monoclinic Ca4SeSr2Te5 (C2/m) by DFT (r2SCAN) -> hole mass (harmonic mean over directions) 0.378 m_e
C6H10INO2 (P-1), at 4 GPa by rVV10 -> hole mass (harmonic mean over directions) 2.279 m_e
Ge2SeTe (Pmn21), -1.2% biaxial strain in the (010) plane by r2SCAN+rVV10 (remark: doubtful: the gap is so narrow that the bands may be inverted) -> hole mass (harmonic mean over directions) 0.160 m_e
Cs3AsO4 (Imm2) by BEEF-vdW (remark: doubtful) -> hole mass (harmonic mean over directions) 5.791 m_e
trigonal As2O6Sr (P-31m), at 7.5 GPa by DFT (r2SCAN) -> hole mass (harmonic mean over directions) 3.002 m_e
tetragonal dimercury diiodide (I4/mmm) by HLE17 -> hole mass (harmonic mean over directions) 0.941 m_e
triclinic Mg3Pb2S4Se2Zn (P1), on the lattice of Mg3ZnCd2S4Se2 by DFT (r2SCAN) (remark: doubtful: this method may have relaxed the cell to another structure than the given one) -> hole mass (harmonic mean over directions) 1.393 m_e
orthorhombic MgO6Sn3Zn2 (Cmm2) by SG4 -> hole mass (harmonic mean over directions) 0.712 m_e
hexagonal tungsten(IV) sulfide (P-6m2), +0.75% biaxial strain in the (0001) plane by r2SCAN+D3(BJ) -> hole mass (harmonic mean over directions) 0.674 m_e, energy relative to the unstrained cell 1.877 meV/atom, mean in-plane stress, positive in tension 2.228 GPa; vs observed: WS2 (single layer, P63/mmc): hole mass = 0.39 m_e (monolayer, film, 300 K, parabolic fit of ARPES bands)
trigonal LaNbO6Zr (P-31c), on the lattice of LaTiNbO6 by MS2 -> hole mass (harmonic mean over directions) 0.962 m_e
SrHgGeSe4 (Ama2), at 2 GPa by DFT (r2SCAN) -> hole mass (harmonic mean over directions) 0.563 m_e
triclinic C13H12N2O2 (P-1), +2.4% biaxial strain in the (001) plane, other dimensions held by r2SCAN+D3(BJ) -> hole mass (harmonic mean over directions) 4.683 m_e, energy relative to the unstrained cell 0.574 meV/atom, mean in-plane stress, positive in tension 0.384 GPa
orthorhombic LiSe (Cmce) by DFT (r2SCAN) -> hole mass (harmonic mean over directions) 0.746 m_e
monoclinic Cd2O8Zr3 (C2/m), +1.5% biaxial strain in the (010) plane, other dimensions held by DFT (PBEsol) (remark: doubtful) -> hole mass (harmonic mean over directions) 1.823 m_e
CuAlO2 (Pna21) by vdW-DF-C09 (remark: doubtful: the gap is so narrow that the bands may be inverted) -> hole mass (harmonic mean over directions) 4.988 m_e; vs observed: CuAlO2 (delafossite 3R, R-3m): hole mass = 0.9 m_e (single crystal, in the basal plane, 300 K, ARPES)
rhombohedral FeLa2LiO6 (R-3), -2% biaxial strain in the (11-20) plane by DFT (r2SCAN) (remark: not the ground state; doubtful) -> hole mass (harmonic mean over directions) 1.259 m_e